DFT results

According to GGA-PBE, CrMnSi₂ in P2₁ (+3% uniaxial strain along [010], other dimensions held) has a net moment of 0.58 μB/atom. According to r²SCAN, T′-Nd₂CuO₄ in I4/mmm (-3% biaxial strain in the (001) plane) has a net moment of 0.83 μB/atom. According to LDA, Mn2PtNi in P4/mmm (remark: not the ground state) has a net moment of 1.96 μB/atom. According to GGA-PBE, GdCo2Si2 in I4/mmm (+2.4% uniaxial strain along [001], other dimensions held) has a net moment of 1.42 μB/atom. At the LDA level, PdReS₂Se₂ in P3m1 shows a net moment of 0.13 μB/atom. At the PBE+U level, LaBi₃Fe₄O₁₂ in Pm shows a net moment of 0.00 μB/atom. According to GGA-PBE, NiFe in P4mm (-1% biaxial strain in the (001) plane) has a net moment of 1.58 μB/atom. In the lab, unstrained Fe0.5Ni0.5 (alloy, Fm-3m) shows a saturation moment per atom of 1.69 μB (experimental value quoted from Swartzendruber et al.). At the LDA level, FeAl in Pm-3m (-2% uniaxial strain along [001]) shows a net moment of 0.33 μB/atom.